DFT results

| crystal | space group | system | functional | remark | result | lab value |
|---|---|---|---|---|---|---|
| Cr3Se4 | R-3 | - | PBEsol | - | volume per atom 18 Å3/atom | - |
| hexagonal BaAuP | P-6m2 | - | HSE06 | doubtful: it includes the strain energy of another functional's geometry | formation energy per atom -1.0 eV per atom | - |
| trigonal Fr2TiH6 | P-3m1 | - | PBEsol | - | elastic tensor component C13 8.07 GPa; elastic tensor component C33 14.78 GPa; elastic tensor component C44 10.09 GPa; polycrystalline Poisson's ratio ν (Hill average) 0.237; polycrystalline longitudinal sound velocity 2.265 km/s; shear sound speed (polycrystalline) 1.330 km/s | - |
| Y3In3Si | Imm2 | - | mBEEF | doubtful: the average over energy may be far from the value at the Fermi level itself, and can even change the other way | mean density of states in a window of roughly ±0.2 eV centred on EF 0.719 states/eV per atom | - |
| orthorhombic FeCoPt | Pnma | constrained to the FeCoNi lattice | HSE06 | - | magnetic moment per atom 1.8 μB/atom | - |
| Hf4ZrSe10 | - | sheet | HSE06 | - | valence band maximum below the vacuum level 6.2 eV | - |
| hcp Co | P63/mmc | - | PBEsol | - | mean density of states in a window of roughly ±0.2 eV centred on EF 0.851 states/eV per atom; spin polarization near the Fermi level -62.50 %; highest spin moment of any atom 1.552 μB | ordered moment = 1.71 μB (powder, for Co) |
| orthorhombic NiVO4 | Imma | +2.4% (001) biaxial strain | PBEsol+DMFT | - | highest long-lived on-site d-electron moment in the paramagnetic (PM) phase 0.917 μB; maximum instantaneous local moment of a d shell 1.425 μB; effective mass enhancement 3.787 | - |